DFT results

PBEsol gives YNi₃Si₂ [P6/mmm] a volume per atom of 13.6 Å³ per atom. OFR2 predicts that In3PtAu2 [P4/mmm] has a density of states within about 0.2 eV of the Fermi energy of 0.339 states/eV per atom. HSE06 gives Sr₂SiS₄ [P2₁/m] a volume per atom of 24.7 Å³ per atom. r2SCAN gives Ge₂HfSiO₈ [Pmmm] (fixed Ge₂TiSiO₈ cell) a bulk elastic modulus of 328 GPa. HSE06 predicts that AgSmO₂ [R3̄m] has a net spin moment of 1.25 μB per atom. CHGNet 0.3.0 (machine-learned potential) predicts that TiSi₃NbC₅ [P3m1] (-0.5% uniaxial strain parallel to [0001]) has a volume per atom of 11.6 Å³ per atom. r2SCAN predicts that SnGe₃S₄ [Pmmm] (under 1 GPa pressure) has a volume per atom of 20.5 Å³ per atom. PBEsol gives a 2D form of Si₅P (fixed As₅P cell) a density of states within about 0.2 eV of the Fermi energy of 0.243 states/eV per atom. r2SCAN predicts that Sc5Ag4Sn [P4/mmm] has a density of states within about 0.2 eV of the Fermi energy of 0.781 states/eV per atom. LDA gives BaSn [P4/mmm] (remark: doubtful: it includes the strain energy of another functional's geometry) a ΔHf of -0.63 eV atom⁻¹. HSE06 predicts that LaGa₂ [P6/mmm] (-1% uniaxial strain parallel to [11̄00]) has a volume per atom of 23.8 Å³ per atom. When unstrained LaGa2 (P6/mmm) is measured, the volume is 23.71 Å³/atom (diffraction). PBEsol predicts that Cu₂ZnGa₂S₅ [Cm] (+2.4% biaxial strain parallel to (010), zero out-of-plane strain) has an energy relative to the unstrained structure of 12.08 meV per atom and a mean biaxial stress (tension positive) of 4.292 GPa. SevenNet-l3i5 (machine-learned potential) predicts that BaAg₂Ge₂ [I4/mmm] (uniaxial ε_[100] = +2.4%, ε⊥ = 0) has an energy relative to the unstrained structure of 3.269 meV per atom and a uniaxial stress σ (positive in tension) of 1.784 GPa. r2SCAN predicts that BaMg₂P₂O₈ [P3̄] (biaxially strained by -2% in the (0001) plane) has a volume per atom of 15.0 Å³ per atom. GW (G0W0@PBE) predicts that C8H26Al2N4 [P-1] (at 3 GPa) has a computed Eg^dir of 6.134 eV. RS-DDH predicts that SrMgO4 [C2] (+1.5% biaxial strain in the (100) plane, other dimensions held) has a threshold energy for strong absorption (10 per micrometer) of 6.559 eV, a reflectance at 589 nm of 6.328 %, a n(589 nm) of 1.672, an extinction coefficient at 589 nm of 0.000, a n(193 nm) of 2.084 and an extinction coefficient at 193 nm of 0.030. PBEsol gives In2Al2As3Sb [Fmm2] (on the lattice of In2Ga2As3Sb) an electron effective mass of 0.05 mₑ. HSE06 predicts that RbKOsO2F4 [Cm] (at 12 GPa) has a volume per atom of 13.0 Å³ per atom. HISS+SOC predicts that Cd3Pb2Se4Te [R3m] has a volume per atom of 33.6 Å³ per atom. WC predicts that PtZr₃S₆Se₂ [R3̄m] has a volume per atom of 22.3 Å³ per atom. r2SCAN+D3(BJ) gives C5H5FIN [P21/m] (at 1.5 GPa) a volume per atom of 12.0 Å³ per atom. WC gives Pb2ZrTiO6 [P4/mmm] a volume per atom of 13.1 Å³ per atom. PBEsol+DMFT gives Cu₃NiTe₄ [P4̄3m] a largest persistent d-electron local moment in the paramagnet of 0.160 μB, a largest instantaneous d-shell magnetic moment of 1.040 μB and an effective mass enhancement of 1.197. HSE06 predicts that In₆P₄SbAs [C222] has a volume per atom of 27.6 Å³ per atom. PBEsol+SOC predicts that UFe₅Si₃ [P4/mmm] (remark: doubtful) has a net spin moment of 0.31 μB per atom. PBEsol predicts that Cu₃NO₃Se [R3c] has a directionally averaged hole effective mass (harmonic mean) of 2.604 mₑ, an elastic constant C11 of 64.07 GPa, an elastic constant C12 of 36.15 GPa, an elastic constant C13 of 29.92 GPa and an elastic constant C33 of 46.88 GPa. PET-OMat-S (machine-learned potential) gives SnGe7 [P-4m2] an elastic constant C44 of 44.78 GPa, a Poisson's ratio (Voigt–Reuss–Hill average) of 0.221, a HV (empirical estimate) of 5.318 GPa, a polycrystalline longitudinal elastic wave velocity vl of 4.386 km s⁻¹, a polycrystalline shear wave velocity of 2.626 km s⁻¹ and a θD^el of 293.9 K. PBEsol+DMFT gives Zr₂CrAg [P4/mmm] (biaxially strained by -2% in the (001) plane) a largest persistent d-electron local moment in the paramagnet of 0.582 μB, a largest instantaneous d-shell magnetic moment of 2.026 μB and an effective mass enhancement of 1.272. PBEsol+SOC gives GdKSe₂ [R3̄m] a net spin moment of 1.74 μB per atom. PET-OMat-S (machine-learned potential) gives NbTa₂VC₃ [R3m] a Hill shear modulus of 89.37 GPa, a VRH Young's modulus of 239.3 GPa, an elastic constant C11 of 447.3 GPa, an elastic constant C12 of 139.9 GPa, an elastic constant C13 of 158.8 GPa and an elastic constant C33 of 421.6 GPa. HSE06 predicts that NbNi₂Al₈ [Immm] (+4.5% biaxial strain parallel to (100), zero out-of-plane strain) has a computed Eg of 0.00 eV. HSE06 gives CuSnBi [I4mm] a computed Eg of 0.00 eV.